W18O49 (#10); r2SCAN meta-GGA; average volume per atom 13.2 Å³/atom [expt.: volume 13.13 Å³/atom (diffraction)]
Ga2SnGeS6 (Fdd2), on the r2SCAN+rVV10 structure; HSE06 with spin-orbit coupling; calculated energy band gap 2.19 eV
CsB3O5 (#19); revPBE+D3; average volume per atom 14.0 Å³/atom [expt.: volume 13.49 Å³/atom (diffraction)]
awaruite (Ni3Fe); r2SCAN+rVV10; E_form -0.13 eV/atom
CdSiP2 chalcopyrite; AM05; G_iso 41.2 GPa; orientation-averaged Young's modulus 106 GPa; isotropic Poisson's ratio 0.283; elastic tensor component C11 122 GPa; elastic tensor component C12 59.1 GPa; elastic tensor component C13 64.4 GPa
Sn7Ru3 (#229); HSEsol; length of lattice vector a 9.266 Å [expt.: a = 9.351 Å (Ir3Sn7 type (D8f))]
AgIO3 (#29), structure relaxed with r2SCAN+rVV10; HISS; calculated minimum direct band gap 4.66 eV [expt.: band gap 3.4 eV (approximate value)]
trigonal Se (#154); DFT (PBE) (remark: of the electrons alone, at long wavelengths); n 3.08; double refraction 0.813 [expt.: refractive index 2.78 (trigonal, at 10000 nm, in the basal plane, 300 K, constant from 9 to 23 um), size of the birefringence 1.04 (trigonal)]
Pb (Fm-3m); vdW-DF2; compressional wave velocity v_p 2.11 km/s; shear wave velocity 0.935 km/s; Debye temperature 94.1 K [expt.: longitudinal speed of sound 2160 m/s (298 K, annealed), transverse speed of sound 0.69 km/s (298 K), Debye temperature 105 K (low-temperature value)]
UN (#225); r2SCAN+D3; U spin magnetic moment m_s 1.51 μ_B [expt.: ordered moment 0.75 μB (rocksalt, for U, neutron diffraction)]
ZnSO4·7H2O (#19); vdW-DF2; G_iso 10.4 GPa; orientation-averaged Young's modulus 27.5 GPa; isotropic Poisson's ratio 0.325; elastic tensor component C11 36.4 GPa; elastic tensor component C12 21.5 GPa; elastic tensor component C13 21.2 GPa
alpha-Zn3P2 (P42/nmc); DFT (PBEsol); length of lattice vector a 7.975 Å; unit-cell parameter c 11.246 Å [expt.: a = 8.097, c = 11.45 Å (tetragonal)]
scheelite SrWO4 (I41/a); r2SCAN, harmonic (remark: without LO-TO splitting); top zone-centre optical mode 933 1/cm [expt.: highest zone-centre phonon 921 cm⁻¹ (room-temperature Raman scattering)]
alpha-GaF3, geometry optimized with r2SCAN; evGW0; calculated energy band gap 10.76 eV [expt.: band gap 9.8 eV]
Ni3V2O8 (Cmce); r2SCAN meta-GGA; E_form -1.97 eV/atom
gamma-Ag2WO4 (Fd-3m), on the r2SCAN structure; mBJ; calculated minimum direct band gap 3.53 eV [expt.: band gap 3.21 eV (powder, diffuse reflectance)]